First-principles data

* lanthanum scandium sulfide LaScS3 [Pnma]: HSE06 volume 23 Å³ per atom
* barium yttrium scandium sulfide BaY2Sc29S32 [P4/mmm]: r²SCAN volume 18 Å³ per atom
* strontium mercury molybdenum oxide SrHgMo2O8 [I-4]: r2SCAN+rVV10 volume 14 Å³ per atom
* zinc indium telluride Zn5InTe6 [P3m1]: r²SCAN volume 29 Å³ per atom
* intermetallic RhIn [P4/mmm]: r²SCAN volume 16 Å³ per atom; vs measured: RhIn (Pm-3m): volume 16.32 Å³/atom (diffraction)
* lanthanum gold oxide LaAuO2 [R-3m]: HSE06 volume 19 Å³ per atom
* aluminum hafnium tantalum oxide AlHfTaO6 [P4_2nm]: r²SCAN volume 11 Å³ per atom
* lanthanum germanide La5Ge3 [C2/m]: r²SCAN volume 30 Å³ per atom
* CsRbAg2PdTe3 [P2_1/m]: r²SCAN volume 32 Å³ per atom
* Ta5Nb3O20 [C2/m]: r²SCAN volume 14 Å³ per atom
* CdInO(OH)2F [Cm]: r2SCAN+rVV10 volume 12 Å³ per atom
* intermetallic PdAg2 [I4/mmm]: r2SCAN+rVV10 volume 16 Å³ per atom
* KSr2SmS4 [Cmmm]: r²SCAN volume 27 Å³ per atom
* HfGa23Al8Sb32 [Imm2]: r2SCAN+rVV10 volume 29 Å³ per atom
* zirconium copper silicide ZrCu2Si2 [P4/nmm]: r²SCAN volume 14 Å³ per atom
* Hf3Os2AuHg [Cmmm]: revTPSS volume 18 Å³ per atom
* Ba2CBi [Cc]: r²SCAN volume 35 Å³ per atom
* rubidium orthosilicate [I-4], spin polarisation off: r²SCAN volume 21 Å³ per atom
* lithium hafnium oxide Li8HfO6 [P6_3cm]: r²SCAN volume 10 Å³ per atom
* HfPt5Si [P4/mmm]: r²SCAN volume 16 Å³ per atom
* potassium titanium bismuth antimonide KTi6Bi4Sb4 [P6/mmm]: r2SCAN+rVV10 volume 26 Å³ per atom
* Sc4Hf4C6Bi [P2/m]: r²SCAN volume 16 Å³ per atom
* CaTi2O5 [Pnma]: HSE06 volume 14 Å³ per atom
* niobium zinc carbide Nb2ZnC [P6_3/mmc]: r²SCAN volume 15 Å³ per atom